## HfZr2O6 (I4/mmm)
PBEsol results
electron effective mass: 0.81 m₀

## Ge₂SnN₄ (Pm)
PBEsol results
atomic volume: 14 Å³/atom

## SnGe₂ (C2/m), ε_biax = +3% in the (001) plane
PBE+D3 results
electronic DOS in a window of about ±0.2 eV centered on the Fermi energy: 0.083 states/eV per atom
energy relative to the unstrained structure: 14.05 meV atom⁻¹
average in-plane normal stress (+ tensile, − compressive): 2.529 GPa

## NaY₂Zn₈In (Pmm2), uniaxial [001] strain of -0.8%
PBE results
cell parameter a: 4.496 Å
lattice constant b: 6.708 Å
lattice constant c: 7.710 Å
ρ_calc: 5.990 g/cc
average nearest-neighbour interatomic distance: 2.734 Å
shortest bond length from Zn to its first coordination sphere: 2.574 Å

## V₇WCN₅ (Amm2), cell parameters taken from Nb₇WCN₅
PBE results
average nearest-neighbour interatomic distance: 2.118 Å
mean distance between the V site and its first-shell neighbors: 2.180 Å

## FeCo₃PtNi₃ (P-4m2)
BLYP results
atomic volume: 12 Å³/atom

## Er₁₀CoGa₅ (Fmm2)
PBE results
atomic volume: 24 Å³/atom

## Ca2Ag3Ga3 (Pm), -3% biaxial strain in the (010) plane
PBE results
electronic DOS in a window of about ±0.2 eV centered on the Fermi energy: 0.466 states/eV per atom
energy relative to the unstrained structure: 11.87 meV atom⁻¹
average in-plane normal stress (+ tensile, − compressive): -2.946 GPa

## TiSnAs₂Se₂ (Imm2)
r²SCAN+rVV10 results
remark: doubtful: it includes the strain energy of another functional's geometry
E_form: -0.4 eV per atom

## MgGeO2 (Amm2), at 15 GPa
LDA results
atomic volume: 10 Å³/atom

## YSc2Ga3N6 (Cm), on the lattice of YSc2In3N6
PBEsol results
theoretical minimum vertical band gap: 1.434 eV

## IrCoAl₂ (P4/mmm), uniaxial [100] strain of +2.4%, laterally clamped
PBE results
total magnetic moment per atom: 0.1 μB per atom

## GdPt₂AgZn₂ (Imm2)
PBE results
cell parameter a: 5.261 Å
lattice constant b: 5.565 Å
lattice constant c: 7.228 Å
ρ_calc: 12.34 g/cc
average nearest-neighbour interatomic distance: 2.720 Å
shortest bond length from Zn to its first coordination sphere: 2.610 Å

## La5LuO9 (R3)
rSCAN results
remark: doubtful: it includes the strain energy of another functional's geometry
E_form: -3.7 eV per atom

## Cd₅ZnSSe₅ (Cm), uniaxial [010] strain of +2.4%, laterally clamped
LAK results
electron effective mass: 0.13 m₀

## Ba₂SnTiO₆ (P4/mmm)
PBE results
remark: doubtful
harmonic mean of the directional hole effective masses: 1.293 m₀

## Cd₅S₄Se (R3m), ε_biax = -0.8% in the (10-10) plane
Stillinger-Weber (force field) results
energy relative to the unstrained structure: 1.317 meV atom⁻¹
average in-plane normal stress (+ tensile, − compressive): -1.051 GPa

## B3 aluminum arsenide, uniaxial [001] strain of +4.5%
PBEsol results
theoretical Eg: 1.2 eV
lab value: unstrained AlAs (F-43m): band gap 2.16 eV

## CdZnSSe (Pmm2), ε_biax = -1% in the (010) plane
LDA results
atomic volume: 23 Å³/atom

## LuTaN2F2 (P-4m2)
rSCAN results
electron effective mass: 0.82 m₀

## MoAg (Cmmm)
rSCAN results
electronic DOS in a window of about ±0.2 eV centered on the Fermi energy: 0.699 states/eV per atom
avg. Fermi velocity vF: 5.720 10⁵ m/s

## Mn₂Au (Cmcm)
WC results
electronic DOS in a window of about ±0.4 eV centered on the Fermi energy: 1.052 states/eV per atom
max. atomic spin moment ms: 3.097 Bohr magnetons
lab value: Mn2Au (I4/mmm): ordered moment 4.56 μB (single crystal, for Mn, 295 K, single-crystal neutron diffraction)

## YTiO₃ (Pm-3m)
PBEsol results
ρ_calc: 5.411 g/cc
average nearest-neighbour interatomic distance: 2.080 Å
cell parameter a: 3.842 Å
average distance from the Y site to its 12 nearest neighbors: 2.716 Å

## B2 YCu, cell parameters taken from YZn
PBEsol results
average nearest-neighbour interatomic distance: 3.047 Å
average distance from the Cu site to its 8 nearest neighbors: 3.047 Å